K7BaLu2B15O30 (R32): calculated and measured properties

### Volume
| source | value | notes |
|---|---|---|
| r²SCAN | 13.82 Å³/atom | calculated |
| lab | 13.82 Å³/atom | 296 K, diffraction |